First-principles data

GGA-PBEsol gives tetragonal BaSrTi2O6 (BST50) in P4/mmm, tetragonal (uniaxial strain ε = -2.4% along [110]) a cell parameter a of 3.901 Å, a c-axis lattice parameter of 7.920 Å, a ρ_calc of 5.745 g/cm3, an average nearest-neighbour interatomic distance of 2.107 Å, a d_min(O–first shell) of 1.939 Å and a longest O–X distance (X = first-shell neighbor) of 2.020 Å.

LDA (VWN) gives tetragonal Mn3Fe13 in P4/mmm, tetragonal (+1.5% isotropic strain within the (001) plane) a magnetic moment of 1.9 μB per atom.

optB88-vdW predicts that lonsdaleite germanium (pressurized to 4.5 GPa) has a volume of 23 Å³/atom. When Ge (Fd-3m) at ambient pressure is measured, the volume is 22.63 Å³/atom (298 K, diffraction).

GGA-PBEsol predicts that wurtzite indium phosphide (uniaxial strain ε = +1.6% along [1-100]) has a theoretical band gap of 0.6 eV. In the lab, InP (P63mc) shows a band gap of 1.42 eV (nanostructure, 300 K, photoluminescence).